{"compound": "In₃AlSb₃As", "space_group": "Cm, #8", "system": "-1.5% strain along [100], no Poisson relaxation", "method": "r²SCAN", "average nearest-neighbor distance ⟨d_NN⟩ [Å]": 2.615, "shortest As–neighbor distance in the first coordination shell [Å]": 2.470, "distance from arsenic to the furthest atom in its first coordination sphere [Å]": 2.667}
{"compound": "GeSe", "space_group": "Cmcm", "method": "HSE06", "calculated band-gap energy [eV]": 0.0, "experiment": "GeSe (Pnma): band gap 1.0 eV (single crystal, optical absorption)"}
{"compound": "Ru₃Zn", "space_group": "P4/mmm, #123", "method": "PBEsol+DMFT", "calculated band-gap energy [eV]": 0.0}
{"compound": "Ta2GaC", "space_group": "R3m", "method": "HSE06", "calculated band-gap energy [eV]": 0.0}